Crystal & Space group & Theory & Formation energy [eV/atom] & experimental value \\
\hline
rhombohedral LuBiO$_3$ & No. 161 & r²SCAN & -2.53 & - \\
rock salt NdBi & - & r²SCAN & -1.21 & formation enthalpy -53.2 kcal/mol (NaCl type) \\
tetragonal Hg$_4$Se$_3$S & No. 115 & r2SCAN+rVV10 & -0.22 & - \\
monoclinic Ag$_{40}$PbSi$_7$O$_{32}$ & No. 8 & r2SCANh & -0.91 & - \\
monoclinic AgPdF$_4$ & No. 12 & r²SCAN & -1.40 & - \\
orthorhombic Gd$_2$Te$_5$ & No. 63 & vdW-DF-cx & -1.13 & - \\
tetragonal Al$_2$SiTe & No. 122 & r2SCANh & -0.22 & - \\
YGa3S6 & R-3 & r²SCAN & -1.07 & - \\
monoclinic Ni$_8$Rh$_{15}$TiO$_{32}$ & No. 8 & r2SCAN+U & -1.10 & - \\
Ba6Ru3O12Cl2 & P-3m1 & r²SCAN & -2.32 & - \\
tetragonal LaFe$_2$Ge$_2$ & No. 139 & r²SCAN & -0.44 & - \\
orthorhombic ZnAlAsS & No. 25 & r²SCAN & -0.76 & - \\
Sc3Mg4Al & P4mm & GGA-PBEsol & -0.14 & - \\
hexagonal Lu$_5$Ge$_3$ & No. 193 & r²SCAN & -0.87 & formation enthalpy -744.8 kJ/mol, or -0.9649 eV/atom (298.15 K) \\
ZrV3O9 & Cc & r2SCAN+U & -2.63 & - \\
monoclinic ScSbTe$_3$ & No. 11 & r2SCAN+rVV10 & -0.77 & - \\